Computed values

## ZrNb₂Mo₃C₆ in #10
DFT-PBEsol results
atomic volume: 10.8 Å^3/atom

## SnGePCl in Pmn21
rev-vdW-DF2 results
atomic volume: 24.8 Å^3/atom

## BiSb₃Se₂Te₄ in #8
DFT-PBE results
atomic volume: 33.7 Å^3/atom

## Ti2Ni2GeSi in Pmn21
MACE-MPA-0 (machine-learned potential) results
atomic volume: 13.7 Å^3/atom

## Ba2ZrS4 in I4/mmm
PET-MAD-S 1.6 (machine-learned potential) results
atomic volume: 28.0 Å^3/atom

## zinc-blende GaN in #216
DFT-PBE results
atomic volume: 11.7 Å^3/atom
expt.: GaN (P63mc): volume = 11.52 Å³/atom (diffraction)

## Co₂Ag in #139
PET-OMat-S (machine-learned potential) results
atomic volume: 13.3 Å^3/atom

## ordered Cd₀.₅Zn₀.₅Se in #160
Stillinger-Weber (force field) results
atomic volume: 25.1 Å^3/atom

## Cd₃F₂Br₃Cl in #42
SevenNet-0 (machine-learned potential) results
atomic volume: 30.6 Å^3/atom

## MgHf₂O₅ in #63
DFT-PBE results
atomic volume: 13.6 Å^3/atom

## La₈O₄SeS₇ in #1
DFT-PBEsol results
atomic volume: 22.2 Å^3/atom

## La3Au4Sn4 in Immm
DFT-PBEsol results
atomic volume: 24.2 Å^3/atom

## C49 TiSi2 in Cmcm
MACE-MPA-0 (machine-learned potential) results
atomic volume: 14.3 Å^3/atom
expt.: TiSi2 (Fddd): volume = 14.14 Å³/atom (diffraction)

## ordered Mg₀.₅Zn₀.₅O in #31
rigid-ion Morse (force field) results
atomic volume: 11.8 Å^3/atom

## LiFeP in #129
SevenNet-0 (machine-learned potential) results
atomic volume: 13.6 Å^3/atom

## CoCu in #10
MACE-MPA-0 (machine-learned potential) results
atomic volume: 11.4 Å^3/atom

## α-Ga₂O₃
PET-OMat-S (machine-learned potential) results
atomic volume: 10.1 Å^3/atom
expt.: Ga2O3 (C2/m): volume = 10.44 Å³/atom (273 K, diffraction)

## MnFe₂CoNi₂ in #10
DFT-PBE results
atomic volume: 11.7 Å^3/atom

## ordered Cd₀.₂₅Zn₀.₇₅S in #38
r2SCAN+D3(BJ) results
atomic volume: 21.7 Å^3/atom

## Fe5Ni in Cmmm
MACE-MPA-0 (machine-learned potential) results
atomic volume: 11.8 Å^3/atom

## diamond-cubic Ge in #227
DFT (r2SCAN) results
atomic volume: 22.9 Å^3/atom
expt.: volume = 22.63 Å³/atom (diffraction)

## Ag₃Au₂CuSn₆ in #148
DFT (r2SCAN) results
atomic volume: 22.4 Å^3/atom

## Pt2Ni2Ga3Al3 in Pm
PET-OMat-S (machine-learned potential) results
atomic volume: 15.3 Å^3/atom

## Cd₃SSe₂ in #44
DFT-PBEsol results
atomic volume: 27.0 Å^3/atom

## SiGe3 in P-4m2
GFN1-xTB (tight binding) results
atomic volume: 23.7 Å^3/atom

## Cu5Ag3 in I4/mmm
r2SCAN+D3(BJ)-ATM results
atomic volume: 13.6 Å^3/atom

## PtNiGe₂ in #31
DFT-PBEsol results
atomic volume: 14.8 Å^3/atom

## cubic BAs
DFT (r2SCAN) results
atomic volume: 13.7 Å^3/atom
expt.: volume = 13.63 Å³/atom (diffraction)

## Ag3CuAu2In2 in Pmm2
PET-OMat-S (machine-learned potential) results
atomic volume: 18.9 Å^3/atom

## PbBiFeTiO6 in Imm2
MACE-MPA-0 (machine-learned potential) results
atomic volume: 14.3 Å^3/atom

## PbSbAsO₆ in #149
SevenNet-0 (machine-learned potential) results
atomic volume: 14.3 Å^3/atom

## K2PdBrCl3 in Amm2
PET-MAD-S 1.6 (machine-learned potential) results
atomic volume: 30.2 Å^3/atom